DFT results

1. V<sub>3</sub>Lu<sub>2</sub>O<sub>8</sub> [C2/m]: SevenNet-0 (machine-learned potential) bulk modulus 153 GPa
2. 1T'-TaTe2 [C2/m]: r²SCAN+D3(BJ) lattice constant a 14.82 Å, lattice constant b 3.660 Å, lattice constant c 9.452 Å, β of the conventional cell 111.4 ° [experiment: a = 14.76, b = 3.63, c = 9.32 Å (X-ray diffraction at room temperature, on the paper's own axes)]
3. CaCoF5 [C2/c], neutral F vacancy (site 3 of 3), 28-atom cell, from the pure elements: r²SCAN+rVV10 (remark: not the ground state) defect formation energy 3.04 eV
4. CaSn3Se4 [Pm-3m]: HSE calculated band gap 0.00 eV
5. Nb<sub>5</sub>Se<sub>2</sub> [I4/mmm], isolated sheet, thickness of 2 layers: HSE06+D3(BJ) density of states within about 0.2 eV of the Fermi level 0.558 states/eV per atom
6. ScBa<sub>2</sub>P<sub>2</sub> [C2/c], C substituting for P, substituted fraction x = 1/12: HSE density of states within about 0.4 eV of the Fermi level 0.492 states/eV per atom
7. TlNaFr<sub>2</sub>Cl<sub>6</sub> [Fm-3m], neutral Tl-on-Fr antisite, 40-atom simulation cell: r²SCAN+D3(BJ) calculated widest gap near the Fermi level 2.400 eV, calculated gap between filled and empty levels 2.317 eV
8. rock-salt TiC [Fm-3m], Na substituting for Ti, 1 in 16: r²SCAN+D3(BJ) density of states within about 0.4 eV of the Fermi level 0.241 states/eV per atom
9. NbTaN(010) [P2<sub>1</sub>/m], 9.3 Å thick layer: HSE density of states within about 0.2 eV of the Fermi level 0.330 states/eV per atom
10. Hf3Ga3Al4Tl2 [F222]: r²SCAN density 9.555 g/cm³, mean distance to the nearest neighbour 2.752 Å, lattice constant a 5.587 Å, lattice constant b 9.343 Å, lattice constant c 16.80 Å, mean distance from Al to its 12 nearest neighbours 2.967 Å
11. Sn<sub>2</sub>Si<sub>5</sub>C [I-4]: PET-MAD-S 1.6 (machine-learned potential) shear modulus (Hill average) 56.09 GPa, Young's modulus (Hill average) 138.5 GPa, elastic constant C11 144.0 GPa, elastic constant C12 56.63 GPa, elastic constant C13 60.34 GPa, elastic constant C33 139.1 GPa
12. InGa2AlSe6 [C2/c], (001) surface, 13.0 Å film: r²SCAN electron affinity 4.80 eV
13. Sn<sub>3</sub>In<sub>2</sub>AlIr<sub>4</sub> [P2/m]: LDA density of states within about 0.4 eV of the Fermi level 0.373 states/eV per atom
14. PtTe2 [P-3m1], Ga substituting for Pt, 1 in 9: r²SCAN-L (remark: doubtful: it includes the strain energy of another functional's geometry) substitution energy 0.62 eV
15. PdRb<sub>2</sub>O<sub>2</sub>(010) [Immm], 9.2 Å thick layer: GGA-PBEsol surface energy 0.90 J/m²
16. Al<sub>2</sub>BaS<sub>4</sub> [P4/nbm], neutral missing S atom, 28-atom simulation cell, with respect to the elemental phases: SevenNet-0 (machine-learned potential) defect formation energy 3.37 eV
17. body-centered cubic Nb, substitutional Ba impurity, 3.12% Ba doping: WC density of states within about 0.4 eV of the Fermi level 1.382 states/eV per atom
18. orthorhombic black P, substitutional N impurity, substituted fraction x = 1/24: N12 calculated gap between filled and empty levels 0.158 eV
19. CdCrF6 [R-3], neutral Cd-on-Cr antisite, 32-atom cell: GGA-PBEsol net spin moment of the cell 4 μB, largest spin moment on one atom 1.204 μB
20. Ba8IrO2 [P-1], neutral Ba vacancy (4-fold site), 33-atom cell, from the pure elements: HSE (remark: doubtful: it includes the strain energy of another functional's geometry) defect formation energy 1.17 eV
21. PbCd2ZnSe4 [Cm]: r²SCAN lattice constant a 15.45 Å, lattice constant b 4.262 Å, lattice constant c 8.169 Å
22. Co<sub>7</sub>Mo<sub>2</sub>WNb<sub>3</sub> [R3m]: r²SCAN (remark: doubtful: the average over energy may be far from the value at the Fermi level itself, and can even change the other way) density of states within about 0.4 eV of the Fermi level 1.163 states/eV per atom
23. AlGd<sub>3</sub>O [C222]: GGA-PBEsol density of states within about 0.4 eV of the Fermi level 1.023 states/eV per atom, largest spin moment on one atom 6.921 μB
24. Ti<sub>2</sub>S<sub>3</sub>Te [Pm]: rev-vdW-DF2 volume 21.1 Å³ per atom
25. BaAg2VS4 [I222], (010) surface, 10.5 Å film: HSE (remark: doubtful: the run may have ended in a false, metastable or unconverged electronic or spin state) work function 5.45 eV
26. Mo<sub>3</sub>WS<sub>2</sub>Te<sub>6</sub> [Cm], neutral missing S atom (next to 3 Mo), 24-atom simulation cell: r²SCAN+rVV10 mean outward shift of the defect site's first shell of neighbours -0.022 Å, largest shift of a host atom 0.066 Å
27. ZnPt<sub>2</sub>Rh(100) [I4/mmm], 3.8 Å thick layer: PET-OMat-S (machine-learned potential) surface energy 1.76 J/m²
28. TiHfC<sub>2</sub>, (100)-oriented film, film thickness ~10 Å, {110}-oriented with respect to the parent cubic axes, Nb in place of the outermost Ti: r²SCAN density of states within about 0.2 eV of the Fermi level 0.379 states/eV per atom
29. SnAgBaNaS<sub>4</sub> [I-4], neutral missing S atom, 32-atom simulation cell: HSE calculated widest gap near the Fermi level 2.492 eV, calculated gap between filled and empty levels 2.492 eV
30. In<sub>2</sub>B<sub>2</sub>PAs<sub>3</sub>(010) [Cm], 3.7 Å thick layer: r²SCAN mean distance to the nearest neighbour 2.120 Å, distance between the film's outermost nuclei 3.528 Å, shortest distance between two atoms 1.924 Å
31. MoSSe [Pmmn], sheet, 1 layer: rVV10 electron affinity 4.26 eV
32. Ga<sub>4</sub>CoRh<sub>3</sub> [P4/mmm]: GGA-PBEsol volume 13.0 Å³ per atom